DFT results

[PET-MAD-S 1.6 (machine-learned potential)] Ge3Si3N8 in R3 (remark: without LO-TO splitting): maximum zone-center phonon frequency (no LO-TO splitting) = 918 cm^-1
[r²SCAN] anti-Ruddlesden-Popper Ca4Sb2O in I4/mmm, -3% biaxial strain in the (001) plane (remark: without LO-TO splitting): maximum zone-center phonon frequency (no LO-TO splitting) = 420 cm^-1
[GFN1-xTB (tight binding)] zinc-blende Si0.5Ge0.5 (remark: without LO-TO splitting): maximum zone-center phonon frequency (no LO-TO splitting) = 333 cm^-1 [lab value: Si0.5Ge0.5 (diamond-type random alloy, Fd-3m): highest zone-centre phonon 490 cm⁻¹ (film, 300 K, Raman scattering)]
[PET-OMAD-S (machine-learned potential)] ordered Ga2Se1.5Te1.5 in Pm (remark: without LO-TO splitting): maximum zone-center phonon frequency (no LO-TO splitting) = 274 cm^-1
[PBEsol] AlBN2 in P3m1 (remark: without LO-TO splitting): maximum zone-center phonon frequency (no LO-TO splitting) = 1019 cm^-1
[SevenNet-l3i5 (machine-learned potential)] SrB12Si in P4/mmm (remark: without LO-TO splitting): maximum zone-center phonon frequency (no LO-TO splitting) = 1231 cm^-1
[PET-MAD-S 1.6 (machine-learned potential)] Ti2CSn MAX phase, (0001) in-plane biaxial strain of +1.6% (remark: without LO-TO splitting): maximum zone-center phonon frequency (no LO-TO splitting) = 550 cm^-1
[PBEsol] titanium monosulfide in P63/mmc, uniaxial strain ∥ [11-20]: -1.5% (remark: without LO-TO splitting): maximum zone-center phonon frequency (no LO-TO splitting) = 366 cm^-1
[PBEsol] Al2PSb in R3m, -2.4% biaxial strain in the (11-20) plane (remark: without LO-TO splitting): maximum zone-center phonon frequency (no LO-TO splitting) = 434 cm^-1
[SevenNet-0 (machine-learned potential)] BeMg3Hg3Te7 in R3m (remark: without LO-TO splitting): maximum zone-center phonon frequency (no LO-TO splitting) = 441 cm^-1
[PBE] In3GaS6 in R3 (remark: without LO-TO splitting): maximum zone-center phonon frequency (no LO-TO splitting) = 324 cm^-1
[PBE] WS2, sheet, -1% biaxial strain in its plane (remark: without LO-TO splitting): maximum zone-center phonon frequency (no LO-TO splitting) = 431 cm^-1
[SevenNet-l3i5 (machine-learned potential)] CdAl2SiO6 in P-6m2 (remark: doubtful: it relaxed to a cell whose proportions differ from the given one's by over 8%; without LO-TO splitting): maximum zone-center phonon frequency (no LO-TO splitting) = 960 cm^-1
[LDA] 3R-molybdenum disulfide in R3m, pressure: 0.5 GPa (remark: without LO-TO splitting): maximum zone-center phonon frequency (no LO-TO splitting) = 472 cm^-1 [lab value: MoS2 (P63/mmc) at ambient pressure: highest zone-centre phonon 470 cm⁻¹ (300 K, infrared reflectivity)]
[GFN1-xTB (tight binding)] InGa4BN6 in Cm (remark: without LO-TO splitting): maximum zone-center phonon frequency (no LO-TO splitting) = 852 cm^-1
[PET-OMAD-S (machine-learned potential)] SrHf2W2S6 in P4/mmm (remark: without LO-TO splitting): maximum zone-center phonon frequency (no LO-TO splitting) = 397 cm^-1
[PBE] rock-salt indium nitride (remark: without LO-TO splitting): maximum zone-center phonon frequency (no LO-TO splitting) = 248 cm^-1 [lab value: InN (F-43m): highest zone-centre phonon 457 cm⁻¹ (film, Raman scattering)]
[PET-OMat-S (machine-learned potential)] Pb2MgSeTe2 in P-3m1 (remark: without LO-TO splitting): maximum zone-center phonon frequency (no LO-TO splitting) = 202 cm^-1
[PBEsol] SnPb2S3 in Immm, (001) plane strained biaxially by +4.5%, remaining dimensions unchanged (remark: without LO-TO splitting): maximum zone-center phonon frequency (no LO-TO splitting) = 192 cm^-1
[Vashishta (force field)] 4H-silicon carbide, uniaxial strain ∥ [1-100]: +0.8% (remark: without LO-TO splitting): maximum zone-center phonon frequency (no LO-TO splitting) = 1044 cm^-1 [lab value: unstrained SiC (3-layer polytype, F-43m): highest zone-centre phonon 795 cm⁻¹ (Raman)]
[rigid-ion Morse (force field)] alpha-quartz germanium dioxide (remark: without LO-TO splitting): maximum zone-center phonon frequency (no LO-TO splitting) = 1041 cm^-1 [lab value: highest zone-centre phonon 960 cm⁻¹ (Raman)]
[PBE] cubic cesium lead chloride, (001) in-plane biaxial strain of +1.6% (remark: without LO-TO splitting): maximum zone-center phonon frequency (no LO-TO splitting) = 120 cm^-1
[r²SCAN+rVV10] HfSnS4 in P2/m (remark: without LO-TO splitting): maximum zone-center phonon frequency (no LO-TO splitting) = 334 cm^-1
[r²SCAN] InAlPSb in R3m, -1% biaxial strain in the (0001) plane (remark: without LO-TO splitting): maximum zone-center phonon frequency (no LO-TO splitting) = 418 cm^-1
[SevenNet-l3i5 (machine-learned potential)] Fe3Co10Pt in P3m1 (remark: without LO-TO splitting): maximum zone-center phonon frequency (no LO-TO splitting) = 382 cm^-1
[PBEsol] FeB-type titanium monosilicide, +1% strain along [010], no Poisson relaxation (remark: without LO-TO splitting): maximum zone-center phonon frequency (no LO-TO splitting) = 454 cm^-1
[PET-OMAD-S (machine-learned potential)] tetragonal titanium hydride, (001) in-plane biaxial strain of -1.6% (remark: without LO-TO splitting): maximum zone-center phonon frequency (no LO-TO splitting) = 1331 cm^-1
[PBE] Al4PAs3 in Amm2 (remark: without LO-TO splitting): maximum zone-center phonon frequency (no LO-TO splitting) = 390 cm^-1
[SevenNet-0 (machine-learned potential)] wurtzite AlN in P63mc (remark: without LO-TO splitting): maximum zone-center phonon frequency (no LO-TO splitting) = 672 cm^-1 [lab value: AlN (F-43m): highest zone-centre phonon 646 cm⁻¹ (film, infrared spectroscopic ellipsometry)]
[MACE-MPA-0 (machine-learned potential)] WSiGe in P3212 (remark: without LO-TO splitting): maximum zone-center phonon frequency (no LO-TO splitting) = 327 cm^-1
[SevenNet-l3i5 (machine-learned potential)] Co5Ni3Ge4 in Pmm2 (remark: doubtful: it relaxed to a cell whose proportions differ from the given one's by over 8%; without LO-TO splitting): maximum zone-center phonon frequency (no LO-TO splitting) = 302 cm^-1
[PET-OMAD-S (machine-learned potential)] B2NP in P3m1 (remark: without LO-TO splitting): maximum zone-center phonon frequency (no LO-TO splitting) = 964 cm^-1